Simulation summary

With r2SCAN+rVV10, we obtain for C13H12ClN3O3S (space group No. 2) a hole mass (at 17° from [101]) of 14 m_e. With r2SCAN+rVV10, we obtain for BiLa4PTe2 (space group No. 10) a volume of 32.9 Å³ per atom. Calculations on SrTi(PO4)2 (space group C2/m) with r²SCAN yield a calculated least direct gap slope with log volume of -1.72 eV and a hydrostatic bulk modulus of 66.0 GPa. Calculations on Cu2LuCeO2Te2 (space group No. 99) with r²SCAN yield a magnetic moment of 0.12 μB per atom. Calculations on C6H11NO3 (space group No. 4) with r2SCAN+rVV10 yield a volume of 7.7 Å³ per atom. When it is measured, the volume is 8.02 Å³/atom (120 K, diffraction). Calculations on Tm4N2S3 (space group No. 12) with HSE06 (remark: 4f levels left out) yield a calculated least direct gap of 2.44 eV. With r²SCAN, we obtain for Sn-119 Moessbauer spectrometry of SnIn3Pd (space group No. 12) an isomer shift against CaSnO3 or SnO2 (Sn) of 2.49 mm/s, a quadrupole splitting (Sn) of 0.41 mm/s, a field gradient Vzz (Sn) of -4.51 ×10²¹ V/m² and a field gradient's asymmetry (Sn) of 0.77. With HSE06, we obtain for V6O7F5 (space group No. 1) a calculated least direct gap of 1.15 eV.